Simulation summary

- MnSb2O6 in P-31m: HSE06 calculated band gap 2.9 eV; vs experiment: MnSb2O6 (P321): band gap = 1.78 eV (nanostructure, photoacoustic spectroscopy)
- Y3Cu4 in R-3: r2SCAN bulk modulus 78 GPa
- Mn3Be3C (311) in Fd-3m: r2SCAN surface energy 2.4 J/m2
- SiB4CO6 in F-43m: r2SCAN energy of formation -2.1 eV/atom
- Ta7Si in Pmmm: r2SCAN net moment 0.0 μB/atom
- Ba6CeO8 in Fm-3m: HSE06 volume 22 Å³/atom
- ZnAl2S4 (001) in P1: r2SCAN surface energy 0.3 J/m2
- Cu2Ru2O5 in Pmmn: r2SCAN net moment 0.0 μB/atom